First-principles data

DFT-r2SCAN predicts that ScAsO3 in R3m (remark: without LO-TO splitting) has a top optical phonon of 750 cm-1.

r²SCAN+D3(BJ) predicts that Ca2InO3Cl in P4/nmm (remark: without LO-TO splitting) has a top optical phonon of 705 cm-1.

DFT-r2SCAN gives In₂AlP₃ in P6₃mc, hexagonal a density of 4.042 g/cm³, a mean distance to the nearest neighbour of 2.460 Å, a lattice constant a of 4.063 Å, a lattice constant c of 20.09 Å and a mean distance from the P site to its 4 nearest neighbours of 2.497 Å.

sX-LDA predicts that Ba₂SrCaS₄ in P2/m, monoclinic (+1.5% uniaxial strain along [100]) has a volume of 27.9 Å³/atom.

DFT-PBEsol gives inverse Heusler Ti₂CoAl an energy of formation of -0.27 eV/atom.

PET-MAD-S 1.6 (machine-learned potential) predicts that WPt₂In in P4/mmm, tetragonal (remark: without LO-TO splitting) has a top optical phonon of 165 cm-1.

DFT-r2SCAN predicts that RhPdZnGa in P4mm, tetragonal has a density of states within about 0.2 eV of the Fermi level of 0.311 states/eV per atom, a mean Fermi velocity of 6.138 10⁵ m/s, a Drude plasma energy (mean over directions) of 5.475 eV, a Drude plasma energy (in the basal plane) of 5.813 eV, a resistivity times mean free path, ρλ (mean over directions) of 13.45 10⁻¹⁶ Ω m² and a resistivity times mean free path, ρλ (in the basal plane) of 11.52 10⁻¹⁶ Ω m².

DFT-PBEsol gives Cs2SiS3 in C2/m (remark: without LO-TO splitting) a top optical phonon of 574 cm-1.

DFT-PBEsol gives W₂Ti₄C₅Si in P3m1, trigonal (remark: doubtful: the cell is unstable against strain in DFT) an elastic constant C11 of 388.4 GPa, an elastic constant C12 of 190.2 GPa, an elastic constant C13 of 123.3 GPa, an elastic constant C33 of 564.6 GPa and an elastic constant C44 of -84.08 GPa.

DFT-PBEsol predicts that ordered In₀.₇₅Ga₀.₂₅P in P-43m, cubic has a mean lattice thermal conductivity at 300 K of 45.72 W/(m K).

DFT-r2SCAN predicts that BaCaOS in P6₃mc, hexagonal has a static permittivity of 9.5.

Experimentally, Ga2O3 (alpha, corundum, R-3c) has a static permittivity of 18.01 (film, along c, 300 K, infrared ellipsometry with LST relation). DFT-PBEsol predicts that alpha-gallia in R-3c, rhombohedral (-3.6% biaxial strain in the (10-10) plane) has a static permittivity of 14.0.